Compound  Symmetry  System  Theory  Remark  Result  experiment
ZrSn3S6Te2  Cm  -  PET-OMAD-S (machine-learned potential)  -  shear modulus (Hill average) 13.84 GPa; Young's modulus (Hill average) 36.57 GPa; Poisson's ratio (Hill average) 0.321; longitudinal speed of sound in a polycrystal 3.293 km/s; transverse speed of sound in a polycrystal 1.689 km/s; elastic Debye temperature 191.3 K  -
BN (boron nitride)  P-6m2  +2% biaxial strain in the (0001) plane  rev-vdW-DF2  -  lowest optical phonon at the zone centre (negative if imaginary) 53.58 cm⁻¹  -
TaMoC2  P4/mmm  -  DFT-r2SCAN  -  energy of formation -0.31 eV per atom  -
SnPbSe2  R-3m  -2.4% biaxial strain in the (10-10) plane  DFT-PBE  -  lowest optical phonon at the zone centre (negative if imaginary) -28.00 cm⁻¹  -
ordered Sc0.6Al0.4N  Immm  -  DFT-PBEsol  -  longest distance from N to its first shell of neighbours 2.244 Å  -
ordered CoNiSi0.5Ge0.5  P-6m2  -  PET-OMat-S (machine-learned potential)  -  energy of formation -0.30 eV per atom  -
Au2CuInSn  P3m1  -  PET-OMAD-S (machine-learned potential)  -  energy of formation -0.10 eV per atom  -
Ti4PtNi3Si4  Pm  -  r²SCAN+rVV10  doubtful: it includes the strain energy of another functional's geometry  energy of formation -0.93 eV per atom  -
WTi2VS8  Cmm2  +1.2% biaxial strain in the (001) plane  TPSS  -  density of states within about 0.4 eV of the Fermi level 0.615 states/eV per atom  -
AlPb2NbO6  Amm2  Amm2 order with 67% unlike pairs  DFT-r2SCAN  -  volume 12.3 Å³ per atom  -
ZrHfGe2  Pmmn  -  PW91  doubtful: it includes the strain energy of another functional's geometry  energy of formation -0.54 eV per atom  -
CaHfPd4P4  C2/m  +1% uniaxial strain along [010]  DFT-PBE  -  density of states within about 0.2 eV of the Fermi level 0.321 states/eV per atom; energy relative to the unstrained cell 0.640 meV/atom; uniaxial stress, positive in tension 1.209 GPa  -
Cr2Sb2Ga2O9  Pbam  -  PBE+U  -  energy of formation -2.14 eV per atom  -
La2YLuO6  P3m1  -3% biaxial strain in the (0001) plane, other dimensions held  DFT-PBEsol  -  mean in-plane stress, positive in tension -13.06 GPa  -
ordered PbZr0.5Ti0.5O3  I4/m  +1.6% biaxial strain in the (001) plane  DFT-PBEsol  -  volume 13.2 Å³ per atom  -
γ-pentatantalum trisilicide  -  +2% biaxial strain in the (0001) plane  PET-OMAD-S (machine-learned potential)  -  volume 16.2 Å³ per atom  unstrained Ta5Si3 (I4/mcm): volume = 15.76 Å³/atom (diffraction)